Simulation summary

We ran GGA-PBEsol on tetragonal hafnia and found that its volume is 11 Å³/atom. When HfO2 (P21/c) is measured, the volume is 11.53 Å³/atom (diffraction). When SnIn2GeO6 (R3) is calculated with PBE+D3, the volume is 13 Å³/atom. When ZrRuN$_2$ (R$\bar{3}$m) is calculated with PET-OMAD-S (machine-learned potential), the volume is 10 Å³/atom. When ZrNbC$_2$ (R$\bar{3}$m) is calculated with PET-MAD-S 1.6 (machine-learned potential), the volume is 12 Å³/atom. We ran PET-OMat-S (machine-learned potential) on W$_2$MoO$_9$ (Cmmm) (+4.5% biaxial strain in the (001) plane) and found that its volume is 17 Å³/atom. We ran GGA-PBE on ZrO$_2$ (zirconium dioxide) (P4$_2$/nmc) and found that its volume is 12 Å³/atom. As measured, it has a volume of 11.16 Å³/atom (diffraction). When Cd$_4$ZnS$_2$Te$_3$ (R3m) is calculated with GGA-PBE, the volume is 31 Å³/atom. When GaAlP2 (P-4m2) is calculated with GGA-PBE, the volume is 21 Å³/atom. We ran r²SCAN+SOC on AuC$_6$ (P6/mmm) (at 12 GPa) and found that its volume is 10 Å³/atom. When In$_6$PAs$_2$Sb$_3$ (Cm) is calculated with GGA-PBE, the volume is 27 Å³/atom. When Sb$_2$Te$_3$ (antimony(III) telluride) (Pnma) is calculated with PBE+D3(BJ), the volume is 32 Å³/atom. As measured, Sb2Te3 (R-3m) has a volume of 31.97 Å³/atom (302 K, diffraction). We ran SevenNet-l3i5+D3(BJ) (machine-learned potential) on CsInCl$_4$ (P4$_2$/nmc) (at 2 GPa) and found that its volume is 33 Å³/atom. When TaVCN (P31m) is calculated with GGA-PBEsol, the volume is 10 Å³/atom. When Ti$_3$Pt$_3$Ge$_2$Si (C222) is calculated with GGA-PBE, the volume is 18 Å³/atom. When Ba$_3$ZrTi$_2$O$_9$ (Amm2) is calculated with r²SCAN, the volume is 14 Å³/atom. We ran GGA-PBE on MnCoTe$_2$ (P$\bar{3}$m1) (remark: doubtful) and found that its volume is 20 Å³/atom. We ran MACE-MPA-0 (machine-learned potential) on Co8Si3Ge (Pm) (-2% uniaxial strain along [010]) and found that its volume is 11 Å³/atom. We ran GGA-PBEsol on GaBi (gallium bismuthide) (R$\bar{3}$m) and found that its volume is 25 Å³/atom. When SnBaF4 (P2_1) is calculated with GGA-PBE, the volume is 20 Å³/atom. When MoCoB (Pnma) is calculated with LAK, the volume is 10 Å³/atom. When MoCoB (Pnma) is measured, the volume is 10.39 Å³/atom (diffraction). When EuMn2Sb2 (P3m1) (at 6 GPa) is calculated with PET-OMat-S (machine-learned potential), the volume is 22 Å³/atom. Experimentally, EuMn2Sb2 (P-3m1) at ambient pressure has a volume of 27.71 Å³/atom (diffraction). We ran GGA-PBEsol on LuPtIn$_2$ (P4/mmm) and found that its volume is 20 Å³/atom. When RhCo2Ni (Pmm2) is calculated with GGA-PBE, the volume is 12 Å³/atom. When InBiGaAlSb$_4$ (Aem2) is calculated with r²SCAN, the volume is 34 Å³/atom.